Calculated properties

cubic Rh2 Sc1 Zr1 in Fm-3m by rev-vdW-DF2 → volume per atom 17.1 A^3/atom
tungstenite (WS2) in P63/mmc by BEEF-vdW → volume per atom 19.6 A^3/atom [experiment: volume 17.68 Å³/atom (diffraction)]
Ag2ZnPbS2Te2 in Fmm2 by DFT-HSE06 → volume per atom 28.5 A^3/atom
2H-CrS2 in P63/mmc by r²SCAN+rVV10 → volume per atom 16.4 A^3/atom
Ta2N in P-31m by DFT (LDA) → volume per atom 12.8 A^3/atom
TaNi2Ag in P4/mmm by vdW-DF2 → volume per atom 15.9 A^3/atom
monoclinic S4 Sc3 in C2/m by DFT-HSE06 → volume per atom 20.0 A^3/atom
Na2La4Ta2S11O in P1, at 3 GPa by DFT-PBEsol → volume per atom 20.8 A^3/atom